Calculations on FeNa4O3 (Cc) (-1% uniaxial strain along [001]) with PBEsol yield a magnetization M of 0.50 Bohr magnetons per atom.
Calculations on an atomically thin sheet of vanadium(III) oxybromide (+1% biaxial strain in its plane) with optB86b-vdW+U yield a magnetization M of 0.67 Bohr magnetons per atom.
With LAK, we obtain for Co3Au3Sn2 (R3m) (at 6 GPa) a magnetization M of 0.71 Bohr magnetons per atom.
Calculations on cubic perovskite KMnF3 (Pm-3m) (spins alternating (111) planes) with PBEsol yield a magnetization M of 0.00 Bohr magnetons per atom.
Calculations on gadolinium scandate (Pnma) (-1.5% biaxial strain in the (001) plane, other dimensions held) with PBE yield a magnetization M of 1.40 Bohr magnetons per atom.
Calculations on an atomically thin sheet of vanadium(III) bromide (+0.5% biaxial strain in its plane) with PBEsol yield a magnetization M of 0.50 Bohr magnetons per atom.
With PBE, we obtain for GaFe3Mn3Si (R3m) (+1.5% uniaxial strain along [0001], other dimensions held) (remark: doubtful) a magnetization M of 0.50 Bohr magnetons per atom.
With WC+U, we obtain for NaY2FeO6 (R-3) a magnetization M of 0.30 Bohr magnetons per atom.
With PBE, we obtain for Pb9Fe2Cs (P6/mmm) a magnetization M of 0.00 Bohr magnetons per atom.
With PBE, we obtain for Fe3PtCo (P4mm) a magnetization M of 2.04 Bohr magnetons per atom.
Calculations on an atomically thin sheet of chromium silicon telluride with MS2 yield a magnetization M of 0.60 Bohr magnetons per atom.
With PBE+D3(BJ), we obtain for Nb3VS4Se4 (P-3m1) (-1% biaxial strain in the (0001) plane) a magnetization M of 0.05 Bohr magnetons per atom.
Calculations on MnCo3 (R-3m) (-1% biaxial strain in the (0001) plane) with revPBE yield a magnetization M of 2.01 Bohr magnetons per atom. In the lab, unstrained Co0.75Mn0.25 (alloy, Fm-3m) shows a saturation moment per atom of 0.5 μB (magnetisation).
Calculations on ZrVN2 (P-3m1) with PBEsol yield a magnetization M of 0.05 Bohr magnetons per atom.
Calculations on KSrNiO3 (Cmce) with PBE+U yield a magnetization M of 0.00 Bohr magnetons per atom.
With PBEsol, we obtain for Co2CuScS4 (P4/mmm) a magnetization M of 0.15 Bohr magnetons per atom.